Computed values

Within B3LYP, BaCu2Se2 (I4/mmm) is found to have a calculated band gap of 1.7 eV. When BaCu2Se2 (Pnma) is measured, the band gap is 1.63 eV (diffuse reflectance).

Y2BiO2 (I4/mmm) (+3% uniaxial strain along [100]) was studied in HSE06, where its volume per atom equals 20 Å3/atom.

Within HSE06, TaPt2Ag (P4/mmm) is found to have a calculated band gap of 0.0 eV.

Within PBEsol, Ba2AuP (R3m) is found to have a Hill shear modulus of 13.75 GPa, an isotropic Young's modulus in the Voigt–Reuss–Hill (VRH) scheme of 35.63 GPa, an elastic stiffness c11 of 46.11 GPa, an elastic stiffness c12 of 22.33 GPa and an elastic stiffness c13 of 19.71 GPa.

InGa5P5Sb (P3m1) (+2.4% (0001) biaxial strain, out-of-plane dimension fixed) was studied in SevenNet-0 (machine-learned potential), where its E(ε) − E(0) equals 10.66 meV atom⁻¹ and its mean in-plane normal stress in the tension-positive convention equals 2.899 GPa.

GeSn2Se6 (C2/m) was studied in SCAN+rVV10, where its E_f equals -0.3 eV/atom.

Within r2SCAN+rVV10, CdSnTeO6 (P312) is found to have an E_f of -1.5 eV/atom.

Within r2SCAN, HfNb2TaC4 (Pmm2) is found to have an E_f of -0.8 eV/atom.

SbAsS2F2 (Pmn21) was studied in optB88-vdW, where its E_f equals -1.3 eV/atom.

Ca4GeS5 (I4) was studied in MS1 (remark: doubtful: the cell isn't fully relaxed), where its E_f equals -1.9 eV/atom.

Mg2Cd4SeTe5 (P3m1) was studied in LDA, where its direction-averaged hole mass m_h (harmonic mean) equals 0.212 m0.

Within BEEF-vdW, Pt3Ag (P4/mmm) is found to have an E_f of 0.0 eV/atom.